| Compound | Symmetry | Case | Method | Volume per atom [A^3/atom] | measured |
|---|---|---|---|---|---|
| Cs2NaSmCl6 | Fm-3m | at a pressure of 8 GPa | PBEsol | 25.0 | - |
| Sn4S3Te | Cmmm | at a pressure of 6 GPa | r2SCAN | 24.1 | - |
| Cd4S2SeTe | P-4m2 | - | PET-OMAD-S (machine-learned potential) | 27.8 | - |
| Cd4S3Se | Pm | - | PET-OMat-S (machine-learned potential) | 27.1 | - |
| Sc2InAgSe4 | P2/m | - | PET-MAD-S 1.6 (machine-learned potential) | 23.6 | - |
| Au3NbS3Se | R3m | - | LDA | 24.8 | - |
| TaSe5 | Cmcm | -0.5% (100) biaxial strain | rVV10 | 25.5 | - |
| In2Al4As3P3 | P3m1 | +1.5% (0001) biaxial strain | PET-OMAD-S (machine-learned potential) | 23.8 | - |
| C6H17AsN2O5 | P-1 | - | HSE06+D3 | 8.2 | volume 8.40 Å³/atom (120 K, diffraction) |
| Mg3SnPb2As3Sb3 | Cm | - | PBEsol | 31.3 | - |
| Co2Ga2Se5 | P-3m1 | at a pressure of 1.5 GPa | optB88-vdW | 20.9 | - |
| ZrSn3TeS7 | Pm | - | rev-vdW-DF2 | 24.3 | - |
| Ca2NbN3 | C2/c | - | PBEsol | 15.4 | - |
| TaP (tantalum monophosphide) | Cmcm | -1% (001) biaxial strain | LDA | 14.4 | - |
| Sr4Al5Sn | Amm2 | - | HSE06 | 30.8 | - |
| Ga2PAs | P-4m2 | - | optB88-vdW | 22.7 | - |